DFT results

Compound	Symmetry	Case	Method	Volume [Å³/atom]	expt.
tetragonal Co$_{3}$CuNi$_{4}$	P4/mmm	-	PBEsol	10.5	-
orthorhombic PbSiGe$_{2}$	Pmm2	(001) in-plane biaxial strain of +1.5%	PBEsol	26.5	-
rhombohedral AlSCl	R3m	-	r2SCAN+D3(BJ)	22.9	-
rhombohedral VHfTaS$_{6}$	R3	-	r2SCAN+D3(BJ)	20.1	-
inverse Heusler Mn$_{2}$CoAl	-	-	MACE-MPA-0 (machine-learned potential)	11.7	-
Ag9Cu	C2/m	at 8 GPa	GFN1-xTB (tight binding)	17.4	-
LuSe2	Pmmn	+1.5% uniaxial strain along [100]	PBEsol	21.3	-
cubic NbSe$_{2}$	Pa$\bar{3}$	-	r2SCAN+D3(BJ)	21.5	NbSe2 (P-6m2): volume 22.24 Å³/atom (diffraction)
hexagonal Nb$_{2}$CrB$_{6}$	P6/mmm	-	PBEsol	8.6	-
monoclinic W$_{4}$Se$_{5}$Te$_{3}$	Cm	+2.4% axial strain in the [010] direction	r2SCAN+D3(BJ)	22.8	-
TiTa2VS8	P2/m	-	HSE06+D3(BJ)	18.0	-
rhombohedral Rh$_{2}$RuAl$_{4}$	R3m	(0001) in-plane biaxial strain of +2%	r2SCAN	14.8	-
rhombohedral HfZr$_{6}$N$_{7}$	R$\bar{3}$m	pressurized to 9 GPa	PET-OMat-S (machine-learned potential)	11.7	-
rhombohedral LaZnPO	R$\bar{3}$m	-	r2SCAN	18.5	-
monoclinic LiBi$_{4}$Nb$_{3}$O$_{14}$	C2/c	-	MACE-MPA-0 (machine-learned potential)	14.2	volume 13.56 Å³/atom (293 K, diffraction)
rutile-type WO$_{2}$	-	-	OFR2	11.0	WO2 (P21/c): volume 11.09 Å³/atom (diffraction)
In3GaAl2N6	Cm	-	r2SCAN	13.0	-
Cs3NaPd2H4	Amm2	-	r2SCAN	25.1	-
AgAuCu3In	P-3m1	P-3m1 order with 100% unlike pairs	PET-OMat-S (machine-learned potential)	15.4	-
orthorhombic LaTaO$_{4}$	Pbca	(001) in-plane biaxial strain of -2.4%	r2SCAN+SOC	13.6	unstrained LaTaO4 (Pbca): volume 13.66 Å³/atom (diffraction)
tetragonal ZnSeO$_{4}$	I4$_{1}$/a	-	rev-vdW-DF2	12.2	-
Nb3Si2	P4/mbm	at 10 GPa	r2SCAN	15.2	-
orthorhombic Si$_{2}$C$_{3}$	Imma	(010) in-plane biaxial strain of +1.6%	rVV10	11.8	-
Cu3AgO4	Pmmm	-	PBEsol	11.5	-